When Mg3SSeTe (space group Imm2) is calculated with LAK (remark: doubtful: it includes the strain energy of another functional's geometry), the E_f is -1.3 eV per atom. When Ru3HfSc2Si3 (space group Amm2) is calculated with HSE06, the E_f is -1.1 eV per atom. We ran AM05 on Y2AuCuGe2 (space group P3m1) and found that its E_f is -0.8 eV per atom. We ran HSE06 on Ti2LaKO6 (space group C2/m) and found that its theoretical VBM–CBM gap is 5.2 eV. When CdLiNaO2 (space group P3m1) (-3% biaxial strain parallel to (11-20)) is calculated with PBEsol, the theoretical VBM–CBM gap is 1.0 eV. When TiHfC (space group Fmmm) (using the HfMoC cell parameters) is calculated with HSE06, the electronic density of states near the Fermi level (within about 0.2 eV) is 0.387 states/eV per atom. When LiHfRhSi (space group F-43m) is calculated with HSE06, the theoretical VBM–CBM gap is 2.2 eV. When Ni2PdCoN (space group P4/mmm) is calculated with MS0 (remark: not the ground state; doubtful: it includes the strain energy of another functional's geometry), the E_f is 0.0 eV per atom. We ran MACE-MPA-0 (machine-learned potential) on Al3Cu2Co (space group C2/m) and found that its E_f is -0.3 eV per atom. Experiment gives SiO2 (cristobalite) a formation enthalpy of -909.5 kJ/mol (298 K, marked uncertain). We ran MS-B86bl on SiO2 (space group Pnma) and found that its E_f is -2.5 eV per atom. We ran HSE06+BSE on SnIn2CaO6 (space group R3) and found that its 589 nm refractive index with excitonic contributions included is 2.098. We ran r2SCAN on GaSc6N7 (space group R-3) and found that its hole effective mass (harmonic mean over directions) is 0.404 m_e. When Heusler ScPd2In (space group Fm-3m) is calculated with r2SCAN, the density is 8.884 g/cm3, the average nearest-neighbor distance is 2.828 Å, the a is 6.531 Å and the average distance from the Sc site to its 8 nearest neighbors is 2.828 Å. We ran r2SCAN on Na2SrMgBi2 (space group P-4m2) and found that its cell volume per atom is 35 Å3/atom. We ran B1WC on Al2Ga2PAs3 (space group Amm2) and found that its theoretical direct gap E_g,dir is 1.916 eV. When Al3CuAs2Se2 (space group P-4m2) is calculated with r2SCAN (remark: doubtful), the average electron effective mass is 0.44 m_e. We ran r²SCAN+SOC on Pt9Ti2Hf (space group P-3m1) and found that its E_f is -1.0 eV per atom. We ran HSEsol on WC-type NbN (space group P-6m2) (uniaxial strain ε = -3% along [11-20]) (remark: without LO-TO splitting) and found that its ω_max(Γ) is 589 cm^-1. When ScAgSe2 (space group R3m) (+3% uniaxial strain along [0001]) is calculated with r2SCAN, the cell volume per atom is 24 Å3/atom. Measurements on WO3 (P4/ncc) find a volume of 13.74 Å³/atom (diffraction). We ran r2SCAN on tetragonal WO3 (space group P4/ncc) and found that its cell volume per atom is 14 Å3/atom. Measurements on unstrained AlN (P63mc) find an electronic permittivity of 4.6. Measurements on unstrained AlN (wurtzite, P63mc) find a refractive index of 2.2 (300 K). We ran r2SCAN on B1 AlN (-3.6% biaxial strain parallel to (001)) and found that its lowest zone-centre optic mode frequency (negative when imaginary) is 300.1 cm^-1, its average electronic part of the relative permittivity is 4.652, its n_∞ (orientational average) is 2.157 and its birefringence (n_e − n_o) is 0.072. We ran HSE06 on Sr2CdP2 (space group Cmc21) and found that its lowest zone-centre optic mode frequency (negative when imaginary) is 74.20 cm^-1. When ZrLaPO6 (space group P312) is calculated with HSE06+BSE, the 589 nm refractive index with excitonic contributions included is 1.994. We ran PBEsol on Na3K2H5 (space group C2/m) and found that its cell volume per atom is 17 Å3/atom.